{"formula": "BaNaBS3", "sg": "P21/c", "xc": "r2SCAN+rVV10", "calculated smallest direct band-gap energy Eg,dir [eV]": 3.00}
{"formula": "Cu2Al2Te3S", "sg": "C2", "xc": "DFT-HSE06", "calculated smallest direct band-gap energy Eg,dir [eV]": 2.06}
{"formula": "anti-K2NiF4-type Ca4P2O", "xc": "DFT-HSE06", "calculated smallest direct band-gap energy Eg,dir [eV]": 2.30}
{"formula": "Mn7F16", "sg": "R-3", "xc": "r2SCAN+U", "calculated smallest direct band-gap energy Eg,dir [eV]": 1.18}
{"formula": "Bi2GeO5", "sg": "Cmc21", "xc": "DFT-HSE06", "calculated smallest direct band-gap energy Eg,dir [eV]": 3.91, "measured": "Bi2GeO5 (orthorhombic, Cmc21): optical gap = 3.35 eV (powder, nanostructure, from absorption edge near 370 nm, nanosheet microflowers, UV-vis diffuse reflectance)"}
{"formula": "lithium hexafluorostannate (Li2SnF6)", "sg": "P-31m", "xc": "DFT-HSE06", "calculated smallest direct band-gap energy Eg,dir [eV]": 7.90}
{"formula": "double perovskite WNiCa2O6", "xc": "DFT-HSE06", "calculated smallest direct band-gap energy Eg,dir [eV]": 4.31}
{"formula": "AgBaTeF", "sg": "P4/nmm", "xc": "DFT-HSE06", "calculated smallest direct band-gap energy Eg,dir [eV]": 2.52}
{"formula": "huanzalaite (magnesium tungsten oxide)", "xc": "DFT-HSE06", "calculated smallest direct band-gap energy Eg,dir [eV]": 4.94, "measured": "band gap = 4.06 eV (wolframite, monoclinic)"}
{"formula": "Sr2Ba2As2O", "sg": "I4/mmm", "xc": "DFT-HSE06", "calculated smallest direct band-gap energy Eg,dir [eV]": 1.21}
{"formula": "Ga4PbO7", "sg": "Pmn21", "xc": "DFT-HSE06", "calculated smallest direct band-gap energy Eg,dir [eV]": 5.01, "bandgap calculated with spin–orbit coupling (SOC) [eV]": 4.29}
{"formula": "CdGa4Sb4Se", "sg": "R3m", "xc": "r2SCAN+rVV10", "calculated smallest direct band-gap energy Eg,dir [eV]": 0.46}
{"formula": "lacunar spinel GeV4S8", "xc": "HSEsol", "calculated smallest direct band-gap energy Eg,dir [eV]": 1.03, "density [g/cc]": 3.88, "decomposition energy (negative if stable) [meV atom⁻¹]": 23, "measured": "band gap = 0.3 eV (single crystal, dc resistivity), density = 3.932 g/cm³ (cubic, calculated from X-ray cell)"}
{"formula": "Li2B2Se5", "sg": "C2/c", "xc": "DFT-HSE06", "calculated smallest direct band-gap energy Eg,dir [eV]": 2.71}
{"formula": "AlSb2Se2Cl4", "sg": "P-1", "xc": "DFT-HSE06", "calculated smallest direct band-gap energy Eg,dir [eV]": 1.86}
{"formula": "BeMgTe2", "sg": "Pna21", "xc": "DFT-HSE06", "calculated smallest direct band-gap energy Eg,dir [eV]": 3.27}
{"formula": "C4H2O2SCl2", "sg": "C2/c", "xc": "DFT-HSE06", "calculated smallest direct band-gap energy Eg,dir [eV]": 3.25}
{"formula": "GaFeBi2O6", "sg": "P1", "xc": "DFT-HSE06", "calculated smallest direct band-gap energy Eg,dir [eV]": 3.34, "density [g/cc]": 7.87, "decomposition energy (negative if stable) [meV atom⁻¹]": 29}
{"formula": "Li5TlCl8", "sg": "Cmmm", "xc": "DFT-HSE06", "calculated smallest direct band-gap energy Eg,dir [eV]": 3.68}
{"formula": "aluminium sulphide (Al2S3)", "sg": "Imm2", "xc": "DFT-HSE06", "calculated smallest direct band-gap energy Eg,dir [eV]": 2.95, "measured": "Al2S3 (α, P61): band gap = 4.1 eV (300 K)"}
{"formula": "FeSi-type osmium monosilicide", "sg": "P213", "xc": "DFT-HSE06", "calculated smallest direct band-gap energy Eg,dir [eV]": 1.19, "bandgap calculated with spin–orbit coupling (SOC) [eV]": 0.77, "measured": "band gap = 0.34 eV (cubic FeSi type, 300 K), band gap = 0.34 eV (direct)"}
{"formula": "trifluorochlorosilane (SiClF3)", "sg": "Cmc21", "xc": "DFT-HSE06", "calculated smallest direct band-gap energy Eg,dir [eV]": 8.04}
{"formula": "orthorhombic dicalcium germanide", "xc": "DFT-HSE06", "calculated smallest direct band-gap energy Eg,dir [eV]": 0.74, "bandgap calculated with spin–orbit coupling (SOC) [eV]": 0.73}
{"formula": "Sc2GeTe4", "sg": "C2/m", "xc": "DFT-HSE06", "calculated smallest direct band-gap energy Eg,dir [eV]": 1.27}
{"formula": "InNaSi2O6 clinopyroxene", "xc": "DFT-HSE06", "calculated smallest direct band-gap energy Eg,dir [eV]": 5.72}
{"formula": "RbGeH", "sg": "P21/m", "xc": "DFT-HSE06", "calculated smallest direct band-gap energy Eg,dir [eV]": 1.05}
{"formula": "BiLi2S3", "sg": "P-1", "xc": "DFT-HSE06", "calculated smallest direct band-gap energy Eg,dir [eV]": 2.11, "bandgap calculated with spin–orbit coupling (SOC) [eV]": 1.77}
{"formula": "antiperovskite Ca3SbN", "xc": "DFT-HSE06", "calculated smallest direct band-gap energy Eg,dir [eV]": 1.10, "bandgap calculated with spin–orbit coupling (SOC) [eV]": 0.97}
{"formula": "AlHg2CuS4", "sg": "I-42m", "xc": "DFT-HSE06", "calculated smallest direct band-gap energy Eg,dir [eV]": 1.41, "bandgap calculated with spin–orbit coupling (SOC) [eV]": 1.39}
{"formula": "ZnGa2SiP4", "sg": "I-42m", "xc": "DFT-HSE06", "calculated smallest direct band-gap energy Eg,dir [eV]": 2.15}
{"formula": "Ca4N2S", "sg": "Cmcm", "xc": "DFT-HSE06", "calculated smallest direct band-gap energy Eg,dir [eV]": 2.06}
{"formula": "Sc2OS2", "sg": "C2/m", "xc": "DFT-HSE06", "calculated smallest direct band-gap energy Eg,dir [eV]": 2.98}